Simulation summary

BeTe (F-43m), under uniaxial strain of +1% in the [111] direction, other dimensions fixed by GGA-PBEsol -> calculated band gap E_g 1.78 eV; vs lab value: unstrained BeTe (F-43m): band gap = 2.8 eV (indirect)
KI (Fm-3m), at 1 GPa by GW (G0W0 from PBE) -> calculated band gap E_g 6.18 eV; vs lab value: KI (Fm-3m) at ambient pressure: band gap = 6.17 eV
parascandolaite (KMgF3) by r²SCAN -> calculated band gap E_g 8.26 eV
TiSiC2 (R3m), under uniaxial strain of +2% in the [1-100] direction, other dimensions fixed by SCAN -> calculated band gap E_g 1.47 eV
Rb2HgO2 (I4/mmm), in the unit cell of Cs2HgO2 by GGA-PBE -> calculated band gap E_g 1.88 eV
ordered InP0.5Sb0.5 (P3m1) by GGA-PBEsol -> calculated band gap E_g 0.00 eV
TiAl2 (I4/mmm) by PW91 -> calculated band gap E_g 0.00 eV
ScGaAlN3 (P3m1) by GW (G0W0 from PBEsol) -> calculated band gap E_g 2.62 eV
cubic Rb2Te by GGA-PBEsol -> calculated band gap E_g 1.90 eV; vs lab value: Rb2Te (phase not stated): band gap = 3.3 eV
alpha-NbPd3, +3.6% shear deformation between [001] and [110] by BLYP -> calculated band gap E_g 0.00 eV
Zr2N2S (P-3m1), under biaxial strain of -1.5% in the (0001) plane by GGA-PBEsol -> calculated band gap E_g 0.52 eV; vs lab value: Zr2N2S (P63/mmc): optical gap = 2.9 eV (film, nanostructure, 99 nm, ellipsometry)
Nb3Sb (Pm-3n) by r²SCAN -> calculated band gap E_g 0.00 eV; vs lab value: band gap = 0 eV (a metal, no gap)
PbSb2O6 (P-31m), under biaxial strain of +1% in the (0001) plane by GGA-PBEsol -> calculated band gap E_g 1.76 eV; vs lab value: PbSb2O6 (P-31m): optical gap = 3.54 eV (taking the edge as indirect, at an unstated temperature, by diffuse reflectance, on a powder)
In2GaP2As (I-4m2) by HSE06@PBE -> calculated band gap E_g 1.13 eV
antifluorite Na2Se, under biaxial strain of +0.5% in the (111) plane by r²SCAN -> calculated band gap E_g 2.65 eV
defect chalcopyrite HgGa2S4 by LDA -> calculated band gap E_g 1.56 eV; vs lab value: band gap = 2.84 eV (300 K, same data interpreted as direct gap, unpolarized, optical measurements)